First-principles data

* CNb2Zr (P6_3/mmc, No. 194): r²SCAN cell volume per atom 16 Å³ per atom
* AlGaP2 (P-4m2, No. 115): GGA-PBEsol lattice parameter a 3.860 Å, c 5.451 Å, volumetric mass density 3.245 g/cm³, average nearest-neighbor distance ⟨d_NN⟩ 2.362 Å
* MoTa (P4/nmm, No. 129): EAM (force field) cell volume per atom 17 Å³ per atom
* Al2Si2Y (P-3m1, No. 164): GGA-PBEsol electronic density of states near the Fermi level (within about 0.2 eV) 0.321 states/eV per atom, Drude ħω_p (rms average over x, y and z) 4.680 eV, free-carrier plasma energy in the ab plane 5.604 eV, unscreened plasma frequency along c 1.707 eV, directionally averaged resistivity–mean free path product 17.18 10⁻¹⁶ Ω m², basal-plane ρλ 12.19 10⁻¹⁶ Ω m²
* COTaV (P-6m2, No. 187), at the lattice parameters of VTaCN: r²SCAN electronic density of states near the Fermi level (within about 0.2 eV) 0.506 states/eV per atom, average electron speed at the Fermi level 3.932 10⁵ m/s, DOS spin polarization near E_F 11.60 %, highest spin magnetic moment among all atomic sites 0.802 μ_B
* full-Heusler HfNi2Sn (Fm-3m, No. 225): LDA electronic density of states near the Fermi level (within about 0.2 eV) 0.505 states/eV per atom, average electron speed at the Fermi level 4.160 10⁵ m/s
* AlInP2 (P-4m2, No. 115), uniaxial strain ∥ [100]: -1.2%: GW (G₀W₀@LDA) calculated E_gap 2.2 eV; vs experiment: Al0.5In0.5P (alloy, F-43m): smallest direct gap 2.69 eV (film, 5 K)
* yttrium platinum antimonide (F-43m, No. 216): GGA-PBEsol (remark: without LO-TO splitting) highest-frequency Γ mode without LO–TO splitting 186 cm-1